PBEsol0 predicts that Sc2AlN3 (scandium aluminum nitride) (P-3m1) (uniaxial [0001] strain of +1.6%) has a calculated electronic band gap of 2.13 eV.
When LiF (Fm-3m) is measured, the optical gap is 12.6 eV (lowest exciton). PBE predicts that LiF (Fm-3m) has a calculated minimum vertical band gap of 9.398 eV.
PBEsol predicts that layered perovskite potassium tetrafluoronickelate(II) (under +1.12% shear between [100] and [001]) has an average nearest-neighbor distance ⟨dNN⟩ of 2.169 angstrom, a shortest bond length from Ni to its first coordination sphere of 1.988 angstrom and a longest center-to-vertex distance in the Ni coordination polyhedron of 1.992 angstrom.
r2SCAN gives cubic trivanadium silicide (at p = 12 GPa) (remark: without LO-TO splitting) a top zone-centre optical mode of 385 1/cm.